Computed values

Compound	Symmetry	System	Functional	Remark	Result	expt.
Sn2CuCoZr2	P3m1	(01-12) surface	r2SCAN meta-GGA	-	surface energy 1.61 J/m²	-
ordered MgTe0.75Se0.25	Pm-3m	-	r2SCAN meta-GGA	-	formation energy -1.07 eV per atom	-
MnPd5Zn2	I4/mmm	(001) surface	r2SCAN meta-GGA	-	surface energy 1.70 J/m²	-
Ba3CoO5	I4/mcm	-	r²SCAN+U	-	shear modulus 38 GPa; Young's modulus 99 GPa	-
blossite (V2Cu2O7)	-	-	HSE06 hybrid DFT	-	volume 13.0 Å³ per atom	volume 12.71 Å³/atom (diffraction)
FeMnB2	P2_1/m	-	r2SCAN meta-GGA	-	formation energy -0.36 eV per atom	-
Co2Ac2O3Se2	I4/mmm	-	the RPA on the spins' coupling (on r²SCAN+U's orbitals)	-	lead of parallel spins by the RPA -43 meV per magnetic atom	-
SnBa	Cmcm	-	r2SCAN meta-GGA	-	magnetic moment 0.00 μB per atom	-
Bi12ZrO20	I23	(110) surface	r2SCAN meta-GGA	-	surface energy 0.55 J/m²	-
MnCa5O6	C2/m	(2 0 1) surface	r2SCAN meta-GGA	-	surface energy 0.94 J/m²	-
SnLi2N2	P-3m1	-	r2SCAN meta-GGA	-	formation energy -0.38 eV per atom	-
NiIr2Se4	C2/m	-	r2SCAN meta-GGA	-	magnetic moment 0.00 μB per atom	-
Ag2GeTeS2	Cc	-	r2SCAN meta-GGA	-	volume 25.0 Å³ per atom	-
Sn2MnLu	Pbam	-	r2SCAN meta-GGA	the magnetic order is undecided	magnetic moment 0.00 μB per atom	-
Al2Ir3Ti3	P4/mmm	-	GGA-PBEsol	-	volume 14.6 Å³ per atom	-
B20 CoSi	P2_13	-	r2SCAN meta-GGA	-	shear modulus 132 GPa; Young's modulus 337 GPa	-